First-principles data

1. ordered Hf₀.₅Zr₀.₅S₂ (space group #11), (010) face, 3.8 Å thin film: PET-OMAD-S (machine-learned potential) surface energy 0.47 J/m²
2. NbSSe (space group R3m): optB86b-vdW density of states within about 0.2 eV of the Fermi level 0.860 states/eV per atom, mean Fermi velocity 2.467 10⁵ m/s
3. In3Al2As5 (space group Imm2): PBE+D3 (remark: doubtful: it includes the strain energy of another functional's geometry) energy of formation -0.35 eV per atom
4. HgInGaTe4 (space group I-4): DFT (r2SCAN) volume 34.1 Å³ per atom
5. AuMgPt4 (space group Pm): DFT-PBEsol lattice constant a 4.804 Å, lattice constant b 4.631 Å, lattice constant c 4.807 Å, density 17.96 g/cm³, mean distance to the nearest neighbour 2.753 Å, mean distance from Mg to its 12 nearest neighbours 2.802 Å
6. Y2O3 (space group P-421c), (001) surface, 11.7 Å film: DFT-PBEsol ionization potential 4.07 eV
7. Fe (space group #225): MEAM (force field) shear modulus (Hill average) 42.90 GPa, Young's modulus (Hill average) 118.8 GPa, elastic constant C11 193.4 GPa, elastic constant C12 162.0 GPa, elastic constant C44 81.81 GPa, Poisson's ratio (Hill average) 0.385 [measured: Fe (Im-3m): shear modulus = 81.4 GPa (polycrystal, 293 K, soft), Young's modulus = 210 GPa (99% Fe), Poisson's ratio = 0.29 (polycrystal, 295 K)]
8. wurtzite ZnS, (101̄0) face, 6.6 Å thin film: DFT-PBEsol mean distance to the nearest neighbour 2.243 Å, distance between the film's outermost nuclei 4.744 Å, shortest distance between two atoms 2.205 Å